First-principles data

orthorhombic potassium niobate by PBE -> computed largest gap near EF 2.204 eV, computed ε(lowest unoccupied) − ε(highest occupied) 2.204 eV
Ba3P4 (Cc), La substituting for Ba (site 2 of 2), 1 in 12 by r2SCAN+rVV10 -> computed largest gap near EF 0.554 eV, computed ε(lowest unoccupied) − ε(highest occupied) 0.000 eV
greenockite (cadmium sulfide), substitutional indium on the cadmium site (In_Cd), 1 in every 18 substituted by PBE -> computed largest gap near EF 0.988 eV, computed ε(lowest unoccupied) − ε(highest occupied) 0.000 eV [experimental value: undoped CdS (P63mc): band gap = 2.42 eV]
Mg5S4Se (I-4m2), P substituting for S (site 2 of 2), 25% P by PBE0 -> computed largest gap near EF 1.742 eV, computed ε(lowest unoccupied) − ε(highest occupied) 0.000 eV
α-quartz germanium dioxide, neutral vacant germanium site (Va_Ge), 27 atoms/cell by PBEsol -> computed largest gap near EF 1.660 eV, computed ε(lowest unoccupied) − ε(highest occupied) 0.344 eV [experimental value: undoped GeO2 (hexagonal, quartz type, P3121): band gap = 6.6 eV]
Ga5AlN6 (R3) by PBE0@PBE -> computed largest gap near EF 4.216 eV, computed ε(lowest unoccupied) − ε(highest occupied) 4.216 eV
HfMg₂O₆Si (No. 146), substitutional gallium on the hafnium site (Ga_Hf), 1 in every 4 substituted by vdW-DF-cx -> computed largest gap near EF 4.797 eV, computed ε(lowest unoccupied) − ε(highest occupied) 0.000 eV
AlAs₂Ga₅P₄ (No. 156) by PBE -> computed largest gap near EF 0.472 eV, computed ε(lowest unoccupied) − ε(highest occupied) 0.472 eV
In₂N₅Sc₂Y (No. 160), neutral vacant nitrogen site (Va_N) (next to 6 Sc), 30 atoms/cell by vdW-DF-cx -> computed largest gap near EF 0.603 eV, computed ε(lowest unoccupied) − ε(highest occupied) 0.000 eV
PbFCl-type ClFSr, substitutional selenium on the chlorine site (Se_Cl), 1 in every 8 substituted by HSE06@PBE -> computed largest gap near EF 4.144 eV, computed ε(lowest unoccupied) − ε(highest occupied) 1.548 eV, net spin magnetisation per cell 1 μB, largest local magnetic moment (spin contribution) 0.345 μB
ordered Hf₀.₅Ti₀.₅O₂ (No. 4) by HSE06 -> computed largest gap near EF 4.371 eV, computed ε(lowest unoccupied) − ε(highest occupied) 4.371 eV [experimental value: Hf0.5Ti0.5O2 (orthorhombic, Pbcn): optical gap = 3.42 eV (film, annealed, indirect allowed transition, XPS Hf:Ti 0.38:0.62, optical absorption)]
AlAs₃In₂ (No. 119), substitutional phosphorus on the arsenic site (P_As) (next to 2 Al and 2 In), 1 in every 15 substituted by PBEsol -> computed largest gap near EF 0.315 eV, computed ε(lowest unoccupied) − ε(highest occupied) 0.315 eV
ordered Mg₀.₅Zn₀.₅O (No. 6) by PBEsol -> computed largest gap near EF 1.675 eV, computed ε(lowest unoccupied) − ε(highest occupied) 1.675 eV [experimental value: Mg0.5Zn0.5O (alloy): band gap = 4.5 eV (film, metastable solid solution)]
molybdenum disulfide (MoS₂), free-standing 2D crystal by PBE -> computed largest gap near EF 1.816 eV, computed ε(lowest unoccupied) − ε(highest occupied) 1.816 eV
α-silicon nitride (No. 159), substitutional sulfur on the nitrogen site (S_N) (site 4 of 4), 1 in every 16 substituted by r2SCAN+rVV10 -> computed largest gap near EF 4.421 eV, computed ε(lowest unoccupied) − ε(highest occupied) 0.000 eV [experimental value: undoped Si3N4 (P31c): optical gap = 5.6 eV (powder, diffuse reflectance edge)]
2H-copper aluminum oxide (No. 194), substitutional gallium on the aluminum site (Ga_Al), 1 in every 8 substituted by PBE0 -> computed largest gap near EF 3.948 eV, computed ε(lowest unoccupied) − ε(highest occupied) 3.948 eV
ordered Sn₀.₂₅Ge₀.₇₅S₀.₂₅Se₀.₇₅ (No. 6) by r2SCAN -> computed largest gap near EF 0.995 eV, computed ε(lowest unoccupied) − ε(highest occupied) 0.995 eV
Cu2GaAlS4 (I-4) by PBE+D4 -> computed largest gap near EF 1.052 eV, computed ε(lowest unoccupied) − ε(highest occupied) 1.052 eV
ordered Cd₀.₇₅Zn₀.₂₅Se (No. 156) by PBEsol -> computed largest gap near EF 0.568 eV, computed ε(lowest unoccupied) − ε(highest occupied) 0.568 eV
Mg4ZnO5 (R-3m) by PBE+D3 -> computed largest gap near EF 3.277 eV, computed ε(lowest unoccupied) − ε(highest occupied) 3.277 eV
ordered GaSe₀.₅S₀.₅ (No. 186), neutral vacant selenium site (Va_Se), biaxially strained by -1.5% in the (0001) plane, cell of 32 atoms by r2SCAN -> computed largest gap near EF 0.683 eV, computed ε(lowest unoccupied) − ε(highest occupied) 0.683 eV
AlCSSc (No. 25) by PBE -> computed largest gap near EF 0.583 eV, computed ε(lowest unoccupied) − ε(highest occupied) 0.583 eV
α-sodium aluminate, ε_biaxial = +1.2%, strain plane (0001) in the ordered-cell basis by PBEsol -> computed largest gap near EF 4.402 eV, computed ε(lowest unoccupied) − ε(highest occupied) 4.402 eV
cubic strontium stannate, substitutional hafnium on the tin site (Hf_Sn), 1 in every 8 substituted by HSE06@PBE -> computed largest gap near EF 3.391 eV, computed ε(lowest unoccupied) − ε(highest occupied) 3.391 eV [experimental value: undoped SrSnO3 (orthorhombic perovskite, Pnma): band gap = 4.27 eV (indirect)]